Q: What does hybrid DFT (HSE06) give for rhombohedral FeF3 (space group R-3c)?
A: The formation energy is -2.69 eV per atom.
Experimentally, it has a formation enthalpy of -1042 kJ/mol (trigonal).

Q: What does r2SCAN+rVV10 give for MnRh3Sb4 (space group P2/m)?
A: The lead of parallel spins over the best other order is -30 meV per magnetic atom.

Q: What does DFT (r2SCAN) give for Co2Mo5N8 (space group P2/m)?
A: The magnetic moment is 0.00 μB per atom.

Task: estimate the DFT (r2SCAN) result for Ga₅Ge₂Bi (space group Cm).
Answer: volume 25.4 Å³ per atom

Q: What does r2SCAN+rVV10 give for BiMg₂Se₃F (space group P-1)?
A: The formation energy is -1.56 eV per atom.

Q: What does DFT (r2SCAN) give for a (1 1 1) slab of MnAl₃ (space group Pm-3m)?
A: The surface energy is 0.97 J/m².

Task: estimate the hybrid DFT (HSE06) result for Cu₂TaIr₃S₈ (space group I-42m).
Answer: Young's modulus 133 GPa, shear modulus 50 GPa and bulk modulus 121 GPa

Task: estimate the r2SCAN+rVV10 result for PtSe₂ (space group Pbcn) (no spin).
Answer: density 9.40 g/cm³, cohesive energy 4.06 eV/atom and states at Fermi level 0.564 per eV per atom
In the lab, PtSe2 (P-3m1) shows a density of 9.53 g/cm³.

Q: What does DFT (r2SCAN) give for SrMo₂O₄ (space group P1)?
A: The formation energy is -2.30 eV per atom.

Task: estimate the DFT (r2SCAN) result for FeCoAs (space group F-43m).
Answer: density 7.61 g/cm³, energy above competing phases 87 meV/atom, cohesive energy 4.23 eV/atom and states at Fermi level 0.24 per eV per atom

Q: What does hybrid DFT (HSE06) give for InSe (space group I4/mcm)?
A: The theoretical band gap is 0.00 eV.
When InSe (R3m) is measured, the band gap is 1.26 eV (300 K, Photoluminescence).

Q: What does DFT (r2SCAN) give for Ra₂PtO₂ (space group I4/mmm)?
A: The density is 10.23 g/cm³ and the cohesive energy is 4.86 eV/atom.

Task: estimate the DFT (r2SCAN) result for the (101) surface of K4Pt5I6Cl12 (space group P-1).
Answer: surface energy 0.10 J/m²

Q: What does DFT (r2SCAN) give for CoNi₃Be₄ (space group Im-3m)?
A: The magnetic moment is 0.00 μB per atom.

Task: estimate the r2SCAN+U result for GdMo₁₆O₄₄ (space group P1).
Answer: formation energy -2.04 eV per atom

Q: What does r2SCAN+rVV10 give for RhTaMoO7 (space group P21)?
A: The theoretical band gap is 0.52 eV.

Task: estimate the r2SCAN+rVV10 result for a (0 0 1) slab of CoBr₂ (space group Pnma).
Answer: surface energy 0.26 J/m²

Task: estimate the DFT (r2SCAN) result for FeCo₅In₂N₂ (space group I4/mmm).
Answer: density 8.92 g/cm³, energy above competing phases 75 meV/atom, cohesive energy 4.28 eV/atom and states at Fermi level 0.21 per eV per atom

Task: estimate the DFT (r2SCAN) result for Y₂Zn₂TaN₅ (space group P2₁/m).
Answer: formation energy -1.19 eV per atom

Task: estimate the DFT (r2SCAN) result for a (0 1 0) slab of Fe₃NbO₆ (space group Cc).
Answer: work function 4.48 eV

Task: estimate the DD-r2SCANH result for Si6B7P7H36 (space group C2).
Answer: theoretical band gap 9.24 eV

Q: What does r2SCAN+U give for CsFeO₂ (space group P4₂/ncm)?
A: The magnetisation with spins free to turn is 0.00 T and the lead of the lowest order, collinear or not, over parallel spins is 320 meV per magnetic atom.

Q: What does hybrid DFT (HSE06) give for Ca₆Mg₃SiSb₂N₂ (space group P-3m1)?
A: The theoretical least direct gap is 1.06 eV.

Q: What does r2SCAN+rVV10 give for BiNbO₅ (space group Immm)?
A: The density is 6.51 g/cm³, the energy above competing phases is 295 meV/atom, the cohesive energy is 5.10 eV/atom and the states at Fermi level is 0.05 per eV per atom.